Computed values

| formula | space group | case | theory | result | observed |
|---|---|---|---|---|---|
| orthorhombic LiGeNbO₅ | No. 62 | ε_[100] = -1.5%, uniaxial | PBE | lattice constant a 7.742 Å; lattice constant b 6.785 Å; lattice constant c 7.650 Å; density 4.173 g/cm³; mean distance to the nearest neighbour 1.812 Å; shortest distance from O to its first shell of neighbours 1.760 Å | LiGeNbO5 (Pnma): a = 7.75, b = 6.713, c = 7.522 Å (on the paper's own axes) |
| Pt4Bi7Sb | R3 | +1.6% biaxial strain in the (0001) plane | PBEsol | density of states within about 0.4 eV of the Fermi level 0.353 states/eV per atom; energy relative to the unstrained cell 4.099 meV/atom; mean in-plane stress, positive in tension 1.616 GPa | - |